Calculated properties

zinc-blende AlAs (F-43m, no. 216), +3% [001]/[110] shear strain
functional: PBE
static permittivity: 11.6
expt.: unstrained AlAs (F-43m): static permittivity = 10.06 (300 K)

PbGeO2 (P4/nmm, no. 129)
functional: r2SCAN
mean electron mass: 0.34 m_e

Co9Mg5P7 (P-6, no. 174), +1% axial strain in the [0001] direction
functional: PET-OMat-S (machine-learned potential)
energy relative to the unstrained cell: 0.491 meV/atom
uniaxial stress, positive in tension: 1.303 GPa

ZrW2MoN4 (P2/m)
functional: PBEsol
shortest distance from Zr to its first shell of neighbours: 2.237 Å
longest distance from Zr to its first shell of neighbours: 2.251 Å

TaScGe2Te2 (P4mm, no. 99)
functional: PBE
density of states within about 0.2 eV of the Fermi level: 0.254 states/eV per atom

WP2 (Cmc21)
functional: LDA
longest distance from W to its first shell of neighbours: 2.472 Å

NbTaSc2O8 (P2, no. 3), -2.25% uniaxial deformation along [001], cell otherwise fixed
functional: PBE
energy relative to the unstrained cell: 5.566 meV/atom
uniaxial stress, positive in tension: -6.785 GPa

SnSiO4 (F-43m)
functional: rigid-ion Morse (force field)
volume: 22.5 Å³/atom

rock-salt HgTe (Fm-3m, no. 225)
functional: r²SCAN+D3(BJ)
density of states within about 0.2 eV of the Fermi level: 0.540 states/eV per atom
mean Fermi velocity: 8.069 10⁵ m/s
shear modulus (Hill average): 20.37 GPa
Young's modulus (Hill average): 54.60 GPa
elastic constant C11: 92.49 GPa
elastic constant C12: 39.16 GPa
expt.: HgTe (F-43m): shear modulus = 14.7 GPa, Young's modulus = 39.4 GPa (290 K, Hill average from single-crystal stiffnesses)

Hf2ZrNbN4 (Cmmm)
functional: PBEsol
remark: without LO-TO splitting
top optical phonon: 541 cm-1

RuPbS4 (Cmmm, no. 65)
functional: RPBE
density of states within about 0.2 eV of the Fermi level: 0.987 states/eV per atom

Ni2Pd (P-3m1, no. 164)
functional: PBEsol
volume: 12.0 Å³/atom

MgAs2O6 (P-421m, no. 113)
functional: MACE-MPA-0 (machine-learned potential)
shear modulus (Hill average): 81.69 GPa
Young's modulus (Hill average): 205.5 GPa
energy relative to the P42/mnm order: 64.09 meV/atom
Poisson's ratio (Hill average): 0.258
longitudinal speed of sound in a polycrystal: 7.191 km/s
transverse speed of sound in a polycrystal: 4.109 km/s

Na4Mn4PAs3 (P4mm)
functional: PW91
remark: doubtful: it includes the strain energy of another functional's geometry
energy of formation: -0.44 eV/atom

Al2ZnO4 spinel (Fd-3m, no. 227), -2.4% axial strain in the [001] direction
functional: HSE06
theoretical band gap: 5.73 eV

ZrBr4 (P2/c), +3% biaxial strain in the (001) plane, other dimensions held
functional: HSE06@PBE
theoretical smallest direct gap: 4.330 eV